Computed values

CsCl-type scandium monoantimonide was studied in mBEEF, where its ΔE_f equals -0.7 eV atom⁻¹. In the lab, ScSb (Fm-3m) shows a formation enthalpy of -224 kJ/mol (298 K, direct synthesis calorimetry).